At the r²SCAN+rVV10 level, In4As3P (P-43m) shows a volume per atom of 27.4 Å³/atom.

At the r²SCAN+rVV10 level, L12 Fe3Ge shows a principal plasma energy ratio ħω_p,mid/ħω_p,max of 1, a flat-surface solar absorptance of 38 %, a visible light transmittance of a film 10 nm thick of 23 %, a −Re(ε)/Im(ε) at a wavelength of 633 nm of 0.30, a reflectance at 633 nm of 63 % and a ΔR between polarizations at 633 nm of 0 points.

At the r²SCAN+rVV10 level, HoMgIn (P-62m) shows a volume per atom of 24.6 Å³/atom.

According to r²SCANh, CaCrF6 (R-3) has a calculated minimum direct energy gap of 2.37 eV, a theoretical density of 2.99 g/cc and an energy above the lowest-energy combination of other phases of -22 meV per atom.

At the phonons alone in r²SCAN, at 300 K level, Ti4Al2CO (P-3m1) (spin-orbit: if heavy) shows a phonon-limited electrical resistivity at 300 K of 37.02 μΩ cm and an electron λ_mfp (300 K, r2SCAN, any SOC correction applied) of 7.9 nm.

According to r²SCAN+rVV10, Bi3Te2Se2 (R-3m) has a volume per atom of 31.8 Å³/atom.

At the G0W0 from r²SCAN, with spin-orbit coupling where it matters, at 300 K level, ilmenite-type cadmium metastannate shows a m*_DOS (holes, G0W0) of 12.71 m_e.

According to DFT-r2SCAN, schreibersite (triiron phosphide) has a magnetization M of 1.74 μB/atom. Experiment gives it a saturation moment per atom of 1.381 μB (magnetization extrapolated to infinite field and 0 K).

At the r²SCAN+rVV10 level, Ba2Cd2As3 (C2/m) shows a volume per atom of 28.6 Å³/atom. Experimentally, it has a volume of 28.50 Å³/atom (170 K, diffraction).

According to DFT-HSE06, Mg5Al2Te8 (I-4m2) has a calculated minimum direct energy gap of 2.28 eV, a theoretical density of 3.99 g/cc and an energy above the lowest-energy combination of other phases of 27 meV per atom.

According to HSE06, on the structure from r²SCAN, K2W2O7 (potassium ditungstate) (P2_1/c) has an ε∞ (HSE06) of 3.60.

According to PBEsol, from the optical spectrum, Ba3Pd2Au3 (Cmcm) (wavelength: 633, thickness: 10) has a free-carrier plasma frequency ωp of 2.47 eV.

According to DFT-HSE06, Na2MgSnS4 (P2/m) has a position of the strongest Raman peak above 50 cm⁻¹ (HSE06) of 314 cm^-1, a Raman scattering efficiency of the strongest peak above 50 cm⁻¹ (HSE06) of 1158.9 10⁻⁹ per cm and steradian, a total Raman dS/dΩ (HSE06, non-LO modes with ω > 50 cm⁻¹) of 1400.2 10⁻⁹ per cm and steradian, an area of the most intense Raman band as a percentage of the total spectral area (HSE06) of 83 % and a highest Γ-point phonon frequency without LO–TO splitting (HSE06) of 332 cm^-1.

According to r²SCAN+rVV10, HgCd4Ga2Se8 (I-4m2) has a calculated Eg of 0.98 eV.

According to anisotropic Eliashberg theory in r²SCAN, Zr3TiN4 (R-3m) has a Tc within anisotropic Migdal-Eliashberg theory at the r2SCAN level of 13.4 K.

According to TASK, Ca3Ga2N4 (C2/c) has a TASK-calculated energy separation between the lowest direct gap and the fundamental gap of 0.00 eV.

According to DFT-PBEsol, KGe3As3 (Pnma) (temperature: 300) has a largest eigenvalue of the κl tensor at 300 K (Peierls–Boltzmann equation, DFT-PBEsol) of 3.72 W/(m K), a PBEsol-BTE mean phonon thermal conductivity at 300 K neglecting phonon-isotope scattering of 1.73 W/(m K), a relative contribution of four-phonon processes to the scattering of heat-carrying modes at 300 K, from the Boltzmann transport equation with the PBEsol functional of 12.4 %, a thermal-conductivity-weighted median phonon mean free path Λ50 at 300 K (Boltzmann transport, PBEsol) of 16.5 nm, a κ_lat (a axis, 300 K, PBEsol BTE) of 1.00 W/(m K) and a BTE-calculated LTC parallel to the b axis at 300 K using the PBEsol functional of 3.72 W/(m K).

At the r²SCAN+rVV10 level, PdAgTl (P63/mmc) shows a transport spin polarization (negative if minority spins dominate) of 0.00 %, an RMS Fermi velocity vF,rms of 10.70 10⁵ m/s, a min. plasma freq. over all directions of 7.12 eV, a resistivity–mean free path product of 9.7 10⁻¹⁶ Ω m², a best-axis ρλ product of 9.4 10⁻¹⁶ Ω m² and a resistivity scaling figure of merit ρ0 × λ (worst axis) of 10.4 10⁻¹⁶ Ω m².

At the DFT-PBEsol level, Hf6C (P-3m1) shows a line resistivity at 8 nm linewidth and 300 K (square cross-section, spin-orbit effects included) of 44.1 μΩ cm.

At the DFT-r2SCAN level, face-centered cubic cobalt shows a theoretical density of 9.04 g/cc, an energy above the lowest-energy combination of other phases of 9 meV per atom, an E_coh per atom of 4.70 eV/atom and a DOS at the Fermi level of 0.61 per eV per atom. Experimentally, it has a density of 8.8 g/cm³ (fcc, 298 K) and a cohesive energy of 440 kJ/mol (fcc, heat of atomization at 298 K).

According to a thermal average over PBEsol's bands (fitted to HSE06's), NaInCl4 (sodium tetrachloroindate) (P2/c) (carriers: electrons) has a m*_cond (electrons, HSE06 bands) of 0.553 m_e.

According to r²SCAN+U, MgNi4O8 (R-3m) has a magnetization allowing for noncollinear spins of 0.00 T and an energy of the FM state above the lowest magnetic order (collinear or noncollinear) of 5 meV per magnetic atom.

At the DFT-r2SCAN level, Sc6NiTe2 (P-62m) shows an enthalpy of formation of -0.74 eV/atom.

According to DFT-r2SCAN, the (211) surface of ScNi (Pm-3m) (no spin) has an E_vac − EF of 3.30 eV.

At the r²SCAN+U level, NaMn(CO3)2 (P-1) shows a magnetization M of 0.00 μB/atom.

According to DFT-r2SCAN, Ba3ZnAl4 (P6_3mc) has an enthalpy of formation of -0.29 eV/atom.

According to r²SCAN+U, Ruddlesden-Popper K3Ni2F7 has an enthalpy of formation of -2.73 eV/atom.

At the r²SCAN with independent particles and HSE06's gap, where absorption reaches 1 per μm level, Rb2Ta3Br9 (C2/m) (remark: by direct transitions alone, 0.11 eV above the indirect gap) shows a photon energy at which the absorption coefficient reaches 1 μm⁻¹ of 1.94 eV.

At the DFT-r2SCAN level, ThMnCo4 (Cmmm) shows an enthalpy of formation of -0.09 eV/atom.

At the r²SCAN+U level, MgMnTi2O6 (R3) shows an enthalpy of formation of -3.04 eV/atom.

At the DFT-r2SCAN level, Fe2MoAl (Fm-3m) shows a magnetovolume expansion of 6.69 % and a magnetic deformation ΣM of 1.34 %.

According to DFT-r2SCAN, LiAsTeO6 (P-31c) has a volume per atom of 11.2 Å³/atom.